C (space group Fd-3m, no. 227), ε_biax = -1.5% in the (001) plane | PBE | calculated band gap E_g 3.9 eV [measured: unstrained C (diamond, Fd-3m): band gap = 5.5 eV (bulk)]
indium aluminum phosphide InAl2P3 (space group P3m1, no. 156), at p = 6 GPa | PBE (remark: without LO-TO splitting) | highest Γ-point phonon frequency 465 cm⁻¹
Li1 S1 Sc1 Te1 (space group Pmm2, no. 25), ε_biax = -3% in the (001) plane | PET-OMat-S (machine-learned potential) | softest optical mode frequency at q = 0 (negative if unstable) 91.16 cm⁻¹
rock-salt BaS (space group Fm-3m, no. 225) | PET-OMat-S (machine-learned potential) (remark: without LO-TO splitting) | highest Γ-point phonon frequency 136 cm⁻¹ [measured: highest zone-centre phonon = 150 cm⁻¹ (infrared reflection TO mode)]
niobium zirconium titanium oxide NbZrTiO6 (space group P3m1, no. 156) | SevenNet-0 (machine-learned potential) | compression modulus 211 GPa
LaYAl2O6 (space group R32) | PBEsol (remark: doubtful) | harmonic mean of the directional hole effective masses 0.976 m_e
hafnium tantalum carbide Hf2Ta3C5 (space group R-3m, no. 166) | PBEsol | formation energy from the elements -0.8 eV atom⁻¹
VNiSi (space group F-43m) | PBE | atomic volume 14 Å3/atom
lead mercury hydride Pb2HgH6 (space group I4/mmm, no. 139) | LDA | atomic volume 12 Å3/atom
ordered Mg0.375Zn0.625Se (space group Pm, no. 6) | MACE-MPA-0 (machine-learned potential) (remark: without LO-TO splitting) | highest Γ-point phonon frequency 290 cm⁻¹
cerium yttrium cobalt boride CeYCo6B4 (space group P6/mmm, no. 191) | PBE (remark: doubtful: it includes the strain energy of another functional's geometry) | formation energy from the elements -0.5 eV atom⁻¹
hafnium zirconium tin sulfide Hf2ZrSnS8 (space group P-42m, no. 111), at p = 5 GPa | HSEsol | calculated min. direct gap 1.566 eV
strontium lanthanum ruthenium oxide Sr2LaRuO6 (space group R-3, no. 148) | PBE | formation energy from the elements -2.4 eV atom⁻¹
yttrium manganese oxide YMn2O4 (space group C2/c, no. 15) | r²SCAN+rVV10 (remark: not the ground state) | magnetic moment 1.3 Bohr magnetons per atom
zirconium chromium nitride ZrCrN2 (space group R-3m, no. 166) | MACE-MPA-0 (machine-learned potential) | softest optical mode frequency at q = 0 (negative if unstable) 132.7 cm⁻¹
ordered In0.5Ga0.5Bi (space group P4/mmm, no. 123), ε_biax = +1.5% in the (001) plane | PBE | average DOS within approximately ±0.2 eV of the Fermi level 0.550 states/eV per atom | average v_F 9.135 10⁵ m/s | E_strain 1.889 meV atom⁻¹ | average in-plane stress (tensile positive) 0.574 GPa
VS2, sheet, +1% biaxial strain in its plane | PBEsol+U | electron affinity (EA) 5.9 eV
C1 Mo1 N1 Ti1 (space group P3m1, no. 156), (10-10) plane strained biaxially by -3.6%, remaining dimensions unchanged | PBEsol | avg. NN distance r_NN 2.089 angstrom | smallest first-neighbour distance of nitrogen 2.104 angstrom | distance from N to its farthest first-shell neighbor 2.165 angstrom
Ti2TaAl3 intermetallic (space group Pmmm, no. 47), ε_biax = +2% in the (100) plane | PBEsol | average DOS within approximately ±0.2 eV of the Fermi level 0.683 states/eV per atom | E_strain 10.51 meV atom⁻¹ | average in-plane stress (tensile positive) 5.332 GPa
tungsten rhenium selenide WReSe4 (space group Pm, no. 6) | PBE+D3(BJ) | calculated band gap E_g 0.0 eV
TaMnCoAl intermetallic (space group F-43m, no. 216), uniaxial strain ε = +1.5% along [110] | PBE | E_strain 2.779 meV atom⁻¹ | uniaxial stress (tension positive) 4.598 GPa
Al2NP (space group P3m1), +1% biaxial strain in the (0001) plane | SevenNet-l3i5 (machine-learned potential) | atomic volume 15 Å3/atom
Fe3CoPt2 intermetallic (space group P3m1, no. 156) | PBEsol (remark: doubtful: the run may have ended in a false, metastable or unconverged electronic or spin state) | atomic volume 12 Å3/atom
ordered Ge0.5Si1.5C3 (space group R3m, no. 160), at p = 1.5 GPa | rev-vdW-DF2 | relative change in volume ΔV/V_0 -1.220 %
ordered Sn0.5Ge0.5O2 (space group P21/c, no. 14), (001) plane strained biaxially by +1%, remaining dimensions unchanged | rigid-ion Morse (force field) | E_strain 3.675 meV atom⁻¹ | average in-plane stress (tensile positive) 5.390 GPa
ordered Zr0.75Ti0.25N (space group Imma, no. 74) | WC (remark: doubtful: it includes the strain energy of another functional's geometry) | configurational energy (P4/mmm ordering taken as zero) -0.102 meV atom⁻¹
Au2 P1 Pb1 Sb1 (space group Amm2, no. 38), uniaxial strain ε = +1.2% along [010] | PBEsol | distance from Sb to its farthest first-shell neighbor 2.569 angstrom | average strain perpendicular to the loading direction -0.162 %
ordered MoSe0.5Te1.5 (space group P3m1, no. 156) | PBE+D3(BJ) (remark: without LO-TO splitting) | highest Γ-point phonon frequency 315 cm⁻¹
scandium gallium carbide ScGa3C3 (space group P-6m2, no. 187) | PET-OMat-S (machine-learned potential) | softest optical mode frequency at q = 0 (negative if unstable) 52.05 cm⁻¹
orthorhombic tridymite (SiO2) (space group C2221, no. 20), (100) plane strained biaxially by +3%, remaining dimensions unchanged | BKS (force field) | E_strain 8.529 meV atom⁻¹ | average in-plane stress (tensile positive) 3.060 GPa
Sc6NiTe2 (space group P-62m), -1.6% uniaxial strain along [11-20] | LAK | average DOS within approximately ±0.2 eV of the Fermi level 0.955 states/eV per atom
tantalum vanadium carbide Ta2VC3 (space group C2/c, no. 15), shear strain of +3.38% between the [100] and [010] directions | PET-MAD-S 1.6 (machine-learned potential) | E_strain 4.963 meV atom⁻¹ | σ_shear 4.736 GPa